Computed values

Calculations on rhombohedral Cd3Zn2O5 in R-3m (under uniaxial strain of +2% in the [0001] direction) with PET-MAD-S 1.6 (machine-learned potential) yield a mean atomic volume of 11.7 Å³ per atom. With HSE06@PBE, we obtain for a two-dimensional (2D) nanosheet of WSSe (uniaxial ε = +1% along the shortest lattice translation) a computed E_g^dir of 2.088 eV. Calculations on tetragonal BiScO3 in I4/mcm with r2SCAN yield a harmonic mean of the directional hole effective masses of 0.841 m₀. Calculations on Ag2AuCl3 in P-3m1 with PBE (remark: doubtful: so small a gap may close between the k-points) yield a computed band gap of 0.04 eV. With HSE06+D3(BJ), we obtain for Be2Zn2S3Se in P3m1 a computed band gap of 4.05 eV. With r2SCAN+SOC, we obtain for HfZrMo4N6 in P312 (+1% biaxial strain in the (0001) plane) a density of states within about 0.4 eV of the Fermi energy of 0.306 states/eV per atom. With HSE06, we obtain for a two-dimensional (2D) nanosheet of CoNiBr4 an E_vac − E_CBM of 4.54 eV. Calculations on AgFeAlF6 in P42nm with r2SCAN yield a maximum local spin moment of 3.720 μ_B. Calculations on Cd3Sc2O6 in R3m with LDA yield a mean atomic volume of 13.7 Å³ per atom. Calculations on tetragonal La3Ti2RuO9 in P4/mmm with r2SCAN (remark: doubtful: it includes the strain energy of another functional's geometry) yield a formation enthalpy of -3.11 eV per atom. With PBE, we obtain for vacancy-ordered double perovskite Rb2TeCl6 in Fm-3m (-3.6% biaxial strain in the (001) plane, other dimensions held) a mean NN distance of 2.785 Å, a shortest Te nearest-neighbour distance of 2.551 Å and a distance from tellurium to the furthest atom in its first coordination sphere of 2.564 Å. With LDA, we obtain for monoclinic CoPt2NiSi4 in Pm (in the unit cell of CoPt2NiGe4) a density of states within about 0.2 eV of the Fermi energy of 0.370 states/eV per atom. Calculations on willemite-II Si3N4 in I-43d (at 20 GPa) with PBEsol yield a mean high-frequency relative permittivity of 4.608. As measured, Si3N4 (phase not stated) at ambient pressure has an electronic permittivity of 4. Calculations on gray As in R-3m (under uniaxial strain of -2.4% in the [1-100] direction) with PBE+D3(BJ) yield a lowest zone-center optical phonon frequency (negative if imaginary) of 158.3 cm^-1. With EAM (force field), we obtain for trigonal PtNiCo3 in P3m1 a G_VRH of 32.15 GPa, a Hill-averaged Young's modulus of 91.05 GPa, an elastic modulus C11 of 228.0 GPa, an elastic modulus C12 of 190.8 GPa, an elastic modulus C13 of 120.9 GPa and an elastic modulus C33 of 310.7 GPa. With HSE06, we obtain for a two-dimensional (2D) nanosheet of GeSe (in-plane uniaxial ε = -1%, ⊥ shortest lattice translation) an ionization energy of 4.40 eV. With PBE, we obtain for wurtzite AlSb (under biaxial strain of +1% in the (11-20) plane) a mean atomic volume of 30.7 Å³ per atom. Experimentally, unstrained AlSb (F-43m) has a volume of 28.86 Å³/atom (diffraction). Calculations on rhombohedral ZnSiN2 in R3m (P = 6 GPa) with PET-OMAD-S+D3(BJ) (machine-learned potential) yield a mean atomic volume of 10.0 Å³ per atom. With r2SCAN, we obtain for MoReS2Te2 in Imm2 a mean atomic volume of 22.2 Å³ per atom. Calculations on spinel Hf3N4 with PBEsol (remark: doubtful) yield a harmonic mean of the directional hole effective masses of 0.626 m₀. With PBEsol, we obtain for monoclinic Si2GeSn in Cm (under uniaxial strain of +1% in the [100] direction) a density of states within about 0.4 eV of the Fermi energy of 0.126 states/eV per atom, an energy relative to the unstrained structure of 0.583 meV per atom and a longitudinal stress in uniaxial tension (+) or compression (−) of 0.810 GPa. With PW91, we obtain for a sheet of CaMg2I6 (remark: doubtful: it includes the strain energy of another functional's geometry) a formation enthalpy of -1.42 eV per atom. With PBE, we obtain for orthorhombic SnWO5 in Pmn21 a distance from tin to the furthest atom in its first coordination sphere of 2.128 Å. With MACE-MPA-0+D3(BJ) (machine-learned potential), we obtain for monoclinic PbSiBr6 in C2 (remark: without LO-TO splitting) a highest phonon wavenumber at q = 0 (without LO–TO splitting) of 324 cm^-1. Calculations on rhombohedral Sr2NCl in R-3m (under biaxial strain of -3% in the (0001) plane) with LAK yield an energy relative to the unstrained structure of 17.39 meV per atom and a mean in-plane normal stress in the tension-positive convention of -3.895 GPa. Calculations on rhombohedral ScInN2 in R-3m with PBE yield a static k value of 49.5. With r2SCAN, we obtain for tetragonal CsO2 (under biaxial strain of -1.2% in the (001) plane) a mean atomic volume of 22.6 Å³ per atom. Measurements on unstrained CsO2 (I4/mmm) find a volume of 24.55 Å³/atom (diffraction). With LDA, we obtain for FeCoB2 in Pmn21 a density of states within about 0.2 eV of the Fermi energy of 0.641 states/eV per atom, a spin polarisation near the Fermi level of -66.69 % and a maximum local spin moment of 1.119 μ_B. With MACE-MPA-0 (machine-learned potential), we obtain for orthorhombic Ti2GaAl in Cmmm a lowest zone-center optical phonon frequency (negative if imaginary) of 121.7 cm^-1. With PBE+D3(BJ), we obtain for monoclinic AgH4SbO4 in P2/m a mean atomic volume of 10.8 Å³ per atom. Calculations on Cd3HgS2Se2 in Pmm2 (-0.75% biaxial strain in the (100) plane) with PBEsol yield a mean atomic volume of 26.3 Å³ per atom. Calculations on CsCl-type HfOs with PBE yield a Poisson's ratio ν_H in the Hill approximation of 0.277, a polycrystalline longitudinal sound velocity of 4.688 km/s, a transverse sound velocity v_t of the polycrystalline aggregate of 2.604 km/s and a θ_D^el of 333.4 K.